Computed values

According to r2SCAN+U, Pr4Mn3GeO12 [P21] (remark: 4f moments left out) has a largest local moment of 4.08 μB, a magnetization of 0.00 T and an energy by which FM order is favored over the best competing order of -1 meV per magnetic atom. At the r2SCAN meta-GGA level, tetragonal Mg7Ni2O10 [P4/mmm] shows a volume of 9.4 Å3/atom. At the DFT (PBE) level, Hf2Fe2SbTe [P-4m2] shows a ρ of 10.56 g/cc, an energy above the lowest-energy combination of other phases of 81 meV per atom, a cohesive energy of 5.02 eV/atom and a DOS at E_F of 1.08 per eV per atom. According to r2SCAN meta-GGA, hexagonal CrH [P63/mmc] (no spin) has a formation energy from the elements of 0.14 eV/atom. As measured, CrH (P63/mmc) has a formation enthalpy of -6 kJ/mol (298 to 423 K). According to r2SCANh, tetragonal Sr2TaO3N [P4_2/m] has a calculated direct band gap of 2.02 eV, a calculated band gap in the presence of spin-orbit coupling of 2.01 eV, a ρ of 6.76 g/cc and an energy above the lowest-energy combination of other phases of -30 meV per atom. At the DFT (PBE) level, LiPbGaF6 [P-31c] shows a ρ of 5.16 g/cc, an energy above the lowest-energy combination of other phases of -17 meV per atom and a cohesive energy of 4.22 eV/atom. At the DFT (PBE) level, tetragonal Rb2NaCoO4 [I-42m] shows a largest local moment of 2.08 μB, a magnetization of 0.00 T and an energy by which FM order is favored over the best competing order of -47.9 meV per magnetic atom. According to r2SCAN+U, orthorhombic MnF2 [Aea2] has a formation energy from the elements of -2.93 eV/atom. As measured, MnF2 (P42/mnm) has a formation enthalpy of -190 kcal/mol (298 K). At the r2SCAN meta-GGA level, KAgPd2F6 [Pmn21] shows a largest local moment of 1.27 μB, a magnetization of 0.00 T and an energy by which FM order is favored over the best competing order of -228 meV per magnetic atom. At the r2SCAN meta-GGA level, VMnRhGa [I-4m2] shows a calculated band gap of 0.00 eV. At the r2SCAN+U level, LuMoI2Cl4 [Pmma] shows a net spin moment of 0.00 μB/atom. At the r2SCAN meta-GGA level, orthorhombic YBC [Cmcm] shows a shear modulus μ of 79 GPa and an elastic modulus of 196 GPa. At the r2SCAN+rVV10 level, triclinic NbOBr2 [P-1] shows a net spin moment of 0.00 μB/atom. At the r2SCAN+U level, tetragonal Cu4Mn3O8 [I4/mmm] shows a net spin moment of 0.60 μB/atom. At the r2SCAN+rVV10 level, tetragonal BiPdO2Cl [I4mm] shows a ρ of 7.78 g/cc and a cohesive energy of 3.73 eV/atom. According to r2SCAN+rVV10, orthorhombic Tl2Mg3Te4 [Ibam] has a formation energy from the elements of -0.75 eV/atom. According to r2SCAN meta-GGA, cubic RbTiF3 [Pm-3m] has a formation energy from the elements of -3.13 eV/atom. At the HSE06 hybrid DFT level, tetragonal Cs2AgAuCl6 [I4/mmm] shows a volume of 31.8 Å3/atom. Measurements on Cs2AgAuCl6 (I4/mmm) find a volume of 29.98 Å³/atom (diffraction). According to r2SCAN meta-GGA, rhombohedral CdAlBiTe [R3m] has a ρ of 5.89 g/cc, an energy above the lowest-energy combination of other phases of 2 meV per atom and a cohesive energy of 2.59 eV/atom. At the DFT (PBE) level, orthorhombic Zr4Os5Si3 [Amm2] shows a ρ of 11.90 g/cc, an energy above the lowest-energy combination of other phases of 203 meV per atom, a cohesive energy of 7.24 eV/atom and a DOS at E_F of 1.12 per eV per atom. According to r2SCAN+U, MnV2O7 [P63/m] has a largest local moment of 2.56 μB, a magnetization of 0.00 T and an energy by which FM order is favored over the best competing order of -1 meV per magnetic atom. According to DFT (PBE), AgPO3 [P41] has a ρ of 2.83 g/cc and a cohesive energy of 4.58 eV/atom. According to r2SCAN meta-GGA, monoclinic CuScS2 [Cm] (no spin) has a volume of 18.4 Å3/atom. Experimentally, CuScS2 (P3m1) has a volume of 18.40 Å³/atom (diffraction). At the r2SCAN meta-GGA level, monoclinic Mn2As [Pm] (remark: the magnetic order is undecided) shows a largest local moment of 4.04 μB, a magnetization of 0.00 T, a magnitude of the spin polarization at the Fermi level of 0.0 % and an energy by which FM order is favored over the best competing order of -92 meV per magnetic atom. Experiment gives Mn2As (P4/nmm) an ordered moment of 3.5 μB (for Mn, neutron powder diffraction).